r2SCAN+rVV10 predicts that orthorhombic Rb2In2TeS3 (space group Fmm2) has a crystallographic density D_x of 4.40 g/cm^3, a decomposition energy ΔE_d (compound minus competing phases) of 50 meV atom⁻¹ and an energy of cohesion of 3.39 eV/atom. r2SCAN+rVV10 with independent particles and HSE06's gap, where absorption reaches 1 per μm predicts that triclinic Zn5O8H8Br6 (space group P-1) (remark: by direct transitions alone, 0.09 eV above the indirect gap) has a photon energy at which the absorption coefficient reaches 1 μm⁻¹ of 2.47 eV. Experimentally, AlTaO4 (Pbcn) has a volume of 10.06 Å³/atom (diffraction). HSE06 predicts that AlTaO4 (space group Pbcn) has a volume per atom of 10.0 Å^3/atom. Boltzmann equation in r2SCAN+rVV10 predicts that monoclinic Sn2TeSe (space group P2_1) (temperature: 300) has a κ_l,avg (300 K, phonon BTE, r2SCAN) of 1.03 W/(m K), a r2SCAN BTE phonon thermal conductivity κ_ph in the direction of poorest heat conduction at 300 K of 0.65 W/(m K), a highest-to-lowest directional ratio of lattice thermal conductivity κ_l at 300 K obtained by solving the BTE with r2SCAN force constants of 2.28, an average relative linewidth ⟨Γ/ω⟩ at 300 K from the r2SCAN phonon Boltzmann equation of 1.92 % and a relative coherence contribution to the lattice thermal conductivity at 300 K (BTE, r2SCAN) of 13.22 %. r2SCAN+U predicts that delafossite AgCoO2 (space group R-3m) has a theoretical direct gap E_g^dir of 2.39 eV. r2SCAN+U gives orthorhombic Fe4O3F5 (space group Cmcm) a crystallographic density D_x of 4.50 g/cm^3 and a decomposition energy ΔE_d (compound minus competing phases) of 38 meV atom⁻¹. r2SCAN predicts that trigonal Y3AgCuAuTe6 (space group P3) has a volume per atom of 30.3 Å^3/atom. r2SCAN+rVV10 gives rhombohedral Mg4GeTe5 (space group R-3m) a total magnetic moment per atom of 0.00 μB per atom. r2SCAN+rVV10 gives the (114) surface of InSn2Br5 (space group I4/mcm) a surface energy per unit area of 0.21 J/m2. r2SCAN+U predicts that monoclinic Al2CrV3O12 (space group C2/m) has a decomposition energy ΔE_d (compound minus competing phases) of 19 meV atom⁻¹. r2SCAN+U predicts that orthorhombic Sr3WO6 (space group Pnma) has a volume per atom of 14.3 Å^3/atom. r2SCAN, of the electrons alone, at long wavelengths predicts that CuBe2BS4 (space group Pmc21) has a linear birefringence of 0.024 and an index of refraction of 2.485. In the lab, TlInS2 (P63/mmc) shows a volume of 23.43 Å³/atom (diffraction). r2SCAN+rVV10 predicts that TlSe-type TlInS2 (space group I4/mcm) has a volume per atom of 25.3 Å^3/atom. r2SCAN+rVV10 gives orthorhombic SrCu2Se6 (space group Pnnm) a second-highest principal plasma energy divided by the highest of 0.78, a planar-surface α_s of 60 %, a light transmittance τ_v of a layer of thickness 200 nm under daylight illumination of 1 %, a plasmonic figure of merit −ε′/ε″ at 555 nm of 0.00, an optical reflectance for 555 nm light of 26 % and a polarization-dependent reflectance difference (555 nm) of 3 points. Meep, on r2SCAN+U with the gap of HSE06 gives triclinic CuPdO3 (space group P-1) a 248 nm extinction ratio as a wire-grid polarizer of 34.6 dB and a wire grid polarizer transmission (248 nm) of 45 %. r2SCAN, from the Fermi surface gives tetragonal BaGa2Al2 (space group I4/mmm) an average Drude plasma frequency of 3.71 eV. r2SCAN with independent particles and HSE06's gap gives triclinic YZr3Ni5Sb5 (space group P1) a variation of the optical absorption onset with polarisation of 0.16 eV, an independent-particle electronic dielectric constant of 16.56, a maximum theoretical power conversion efficiency (PCE) of a solar absorber layer 30 nm thick of 8.2 % and a linear absorption coefficient at a wavelength of 589 nm of 36.53 per μm. r2SCAN, without spin-orbit coupling, over all directions predicts that rhombohedral Sr2MgTeO6 (space group R-3m) has an electron effective mass m* of 0.51 m0. DD-RSH-CAM with spin-orbit coupling gives rhombohedral ZnAl3ZrN5 (space group R3m) a theoretical DD-RSH-CAM minimum direct gap minus fundamental gap of 0.76 eV. vdW-DF3-opt2 gives orthorhombic RuTa4Te4 (space group Ibam) a volume per atom of 26.4 Å^3/atom. r2SCAN predicts that tetragonal Ni4BeSi (space group P4/mmm) has a bulk elastic modulus of 225 GPa. r2SCAN+rVV10 gives a (102) slab of tetragonal ZnBeSe2 (space group I-42d) an ionization energy of 6.12 eV. r2SCAN+rVV10 gives a (102) slab of orthorhombic Cs2TlSb3As4 (space group P2_12_12_1) a surface energy per unit area of 0.21 J/m2. r2SCAN+U predicts that cubic Pb2MgMoO6 (space group Fm-3m) has a total magnetic moment per atom of 0.00 μB per atom.